Computed values

Within B1WC, Cs₂Na₂Mg₄SbAs₃ (I4mm) (-3.6% biaxial strain in the (001) plane, other dimensions held) is found to have a calculated min. direct gap of 1.699 eV.

AlSiCN (P3m1) (+1.2% biaxial strain in the (0001) plane) was studied in r²SCAN50, where its calculated min. direct gap equals 8.035 eV.

Within DFT-HSE06, CsSnGaF₆ (P1) (-2.4% uniaxial strain along [001]) (remark: doubtful: this method may have relaxed the cell to another structure than the given one) is found to have a calculated min. direct gap of 6.075 eV.

KAlSiO4 (I-4) (+3.6% biaxial strain in the (110) plane) was studied in HISS, where its calculated min. direct gap equals 7.025 eV.

K2AcLaSe4 (P2/m) was studied in DFT-PBEsol, where its calculated min. direct gap equals 2.271 eV.

Within HSE06+D3(BJ), PbS2 (P63mc) is found to have a calculated min. direct gap of 1.027 eV.

Within DFT-HSE06, Sr₂CdSb₂ (Cmc2₁) (+1% uniaxial strain along [001], other dimensions held) is found to have a calculated min. direct gap of 1.259 eV, a total energy per atom referenced to zero strain of 0.382 meV/atom and a uniaxial stress (tension positive) of 0.360 GPa.

Experiment gives MgSe (F-43m) a band gap of 4.05 eV (zinc blende, 300 K). zinc-blende MgSe (F-43m) was studied in DFT-r2SCAN, where its calculated min. direct gap equals 3.338 eV.

When BaSnO3 (cubic perovskite, Pm-3m) is measured, the smallest direct gap is 3.57 eV (single crystal, 300 K, STEM-EELS). Within evGW0@r²SCAN, barium stannate (BaSnO₃) (Cmcm) is found to have a calculated min. direct gap of 4.008 eV.

KNa2LaI6 (R3) (+1% biaxial strain in the (0001) plane) was studied in PBE0, where its calculated min. direct gap equals 5.324 eV.

Within DFT-HSE06, Mg₂Pb₃S₅ (R3̄m) (+1% uniaxial strain along [1-100]) is found to have a calculated min. direct gap of 1.365 eV, a total energy per atom referenced to zero strain of 0.492 meV/atom and a uniaxial stress (tension positive) of 0.688 GPa.

Within DD-RSH-CAM, KLiSnS₂ (C2/m) is found to have a calculated min. direct gap of 3.143 eV.

Ga4Al2AsSb5 (P3m1) was studied in r²SCAN0, where its calculated min. direct gap equals 1.176 eV.

Within DFT-HSE06, Ac2O3 (P-3m1) (at 16 GPa) is found to have a calculated min. direct gap of 5.236 eV.

Within RS-DDH, NaSrAt3 (P63/mmc) (at 3 GPa) is found to have a calculated min. direct gap of 2.912 eV.

Within HSE03, AgAuBr₂Cl₂ (P1̄) (-4.5% biaxial strain in the (001) plane) is found to have a calculated min. direct gap of 1.149 eV.

Within DFT-HSE06, K₂Na₂GeO₄ (C2/m) is found to have a calculated min. direct gap of 2.300 eV.

tin(II) oxalate (SnC₂O₄) (C2/c) was studied in M11, where its calculated min. direct gap equals 9.147 eV.

Within DFT-HSE06, AuGaO₂ (R3̄m) is found to have a calculated min. direct gap of 2.925 eV.

When MgWO4 (P2/c) is measured, the optical gap is 4.17 eV (at an unstated temperature, by ultraviolet–visible spectroscopy, on a sample made by solid-state reaction). wolframite-type magnesium tungstate (P2/c) (+2.25% shear strain between [100] and [010]) was studied in DFT-HSE06, where its calculated min. direct gap equals 4.952 eV.

RbNaTa₂O₆ (Fm3̄m) (on the lattice of KNaTa2O6) was studied in DFT-HSE06, where its calculated min. direct gap equals 3.586 eV.

Within DFT-HSE06, MgZrIrIn (F4̄3m) is found to have a calculated min. direct gap of 1.874 eV, a hole effective mass (harmonic mean over directions) of 0.522 m0, a GH of 58.64 GPa, a Hill-averaged Young's modulus of 154.9 GPa, an elastic modulus C11 of 178.0 GPa and an elastic modulus C12 of 127.7 GPa.

Hg₂Zn₃S₅ (R3m) (+2% uniaxial strain along [11-20], other dimensions held) was studied in PBE0, where its calculated min. direct gap equals 2.179 eV, its total energy per atom referenced to zero strain equals 2.659 meV/atom and its uniaxial stress (tension positive) equals 1.896 GPa.

BaPdTe (F4̄3m) was studied in rVV10, where its calculated min. direct gap equals 0.308 eV.

Within MN12-SX, KTlTeSe₄ (Cm) (+2.4% biaxial strain in the (001) plane, other dimensions held) is found to have a calculated min. direct gap of 1.692 eV.

Within r²SCAN0, titanium(IV) nitride (Ti₃N₄) (C2/m) (on the lattice of Hf3N4) is found to have a calculated min. direct gap of 2.704 eV.

Al3BP4 (Pmm2) was studied in DFT-HSE06, where its calculated min. direct gap equals 1.653 eV.

Cs₂Ag₂SeTe (P4mm) (on the lattice of Cs2Na2SeTe) was studied in SCAN0, where its calculated min. direct gap equals 2.456 eV.

Ga₂AlNP₂ (Imm2) was studied in revPBE0, where its calculated min. direct gap equals 1.901 eV.

Ag2SrGeCl6 (R3) was studied in GW (G₀W₀@HSE06), where its calculated min. direct gap equals 5.351 eV.

Within HISS+SOC, Mo₃WO₁₂ (P1) (-3% biaxial strain in the (001) plane) is found to have a calculated min. direct gap of 3.630 eV, a total energy per atom referenced to zero strain of 5.827 meV/atom and a mean in-plane stress (negative in compression) of -2.629 GPa.

RbYTe₂ (R3̄m) was studied in MS2, where its calculated min. direct gap equals 2.534 eV.